Calculated properties

According to PET-OMAD-S (machine-learned potential), B4NPAs2 (P-4m2) has an energy of formation of -0.05 eV per atom. According to GFN1-xTB (tight binding), TiZr2S2Se4 (C2/m) ((010) in-plane biaxial strain of +0.75%) (remark: doubtful: it relaxed to a cell whose proportions differ from the given one's by over 8%) has a calculated band gap of 0.00 eV. At the PET-MAD-S 1.6 (machine-learned potential) level, Rb2SeI6 (Fm-3m) shows a volume of 41.8 Å³ per atom. According to PBEsol, BaNiF6 (R-3m) (+2% uniaxial strain along [1-100]) (remark: without LO-TO splitting) has a top optical phonon of 615 cm⁻¹. At the PBEsol level, CsZnInBr2Cl4 (C2) shows a volume of 32.5 Å³ per atom. At the optB88-vdW level, Ti2Se (P4/nmm) (constrained to the Zr2Se lattice) shows a density of states within about 0.2 eV of the Fermi level of 0.609 states/eV per atom. According to LDA, CuAl (P4/mmm) has a volume of 12.6 Å³ per atom. Experimentally, CuAl (C2/m) has a volume of 14.03 Å³/atom (diffraction). At the r2SCAN level, Na2CuAg3Cl6 (C2) ((100) in-plane biaxial strain of -2.4%) (remark: doubtful: the cell's symmetry or starting geometry may have kept it from a lower structure) shows a volume of 25.5 Å³ per atom. At the DSH level, Pb4CdTe5 (I4/mmm) shows a calculated smallest direct gap of 1.140 eV. At the GW (G0W0@PBEsol) level, Al5C3N (P6_3mc) shows a calculated band gap of 1.65 eV. When Al5C3N (alloy, P63/mmc) is measured, the band gap is 2.2 eV. At the MACE-MPA-0 (machine-learned potential) level, ZrIrAuIn (F-43m) shows a volume of 18.6 Å³ per atom. According to PBEsol, Ba2P2O7 (C2/m) (constrained to the Sr2P2O7 lattice) (remark: without LO-TO splitting) has a top optical phonon of 1108 cm⁻¹.